With r²SCAN, we obtain for monoclinic LuAlB2O6 (C2/c, no. 15) a r2SCAN electronic dielectric constant of 3.38.
Calculations on monoclinic AlPO4 (P21, no. 4) with r²SCAN yield a r2SCAN electronic dielectric constant of 2.10. Experimentally, AlPO4 (P3221) has an electronic permittivity of 2.35 (along c, optical value quoted from Weber's handbook).
Calculations on monoclinic Rb2PbSn (C2/c, no. 15) with r²SCAN yield a r2SCAN electronic dielectric constant of 7.48.
With r²SCAN, we obtain for trigonal Bi2O3 (P3, no. 143) a r2SCAN electronic dielectric constant of 4.59.
Calculations on triclinic Cs10CrAs14O4I2 (P1, no. 1) with r²SCAN yield a r2SCAN electronic dielectric constant of 4.24.
Calculations on triclinic Sb2Si3S6 (P-1, no. 2) with r²SCAN yield a r2SCAN electronic dielectric constant of 6.07.
With r²SCAN, we obtain for ilmenite NaSbO3 (R-3) a r2SCAN electronic dielectric constant of 3.10.
With r²SCAN, we obtain for orthorhombic CaTiO3 a r2SCAN electronic dielectric constant of 5.64. As measured, it has an electronic permittivity of 6 (300 K).
With r²SCAN, we obtain for hexagonal Na3VO4 (P63mc, no. 186) a r2SCAN electronic dielectric constant of 2.52.
With r²SCAN, we obtain for orthorhombic BiGaO3 (Pnma, no. 62) a r2SCAN electronic dielectric constant of 6.18.
Calculations on monoclinic Rb2GeF6 (Cc, no. 9) with r²SCAN yield a r2SCAN electronic dielectric constant of 1.90.
With r²SCAN, we obtain for orthorhombic Na3AgPd2Te4 (Pmn21, no. 31) a r2SCAN electronic dielectric constant of 11.11.
With r²SCAN, we obtain for tetragonal TeO3 (P41212, no. 92) a r2SCAN electronic dielectric constant of 4.09.
With r²SCAN, we obtain for tetragonal Na4SnTe4 (P-421c, no. 114) a r2SCAN electronic dielectric constant of 5.29.
Calculations on tetragonal Na4CdOF4 (I4/mmm, no. 139) with r²SCAN yield a r2SCAN electronic dielectric constant of 2.50.
With r²SCAN, we obtain for rock salt MgS (Fm-3m, no. 225) a r2SCAN electronic dielectric constant of 4.90. Experiment gives MgS (Fm-3m) an electronic permittivity of 5.1 (rock salt).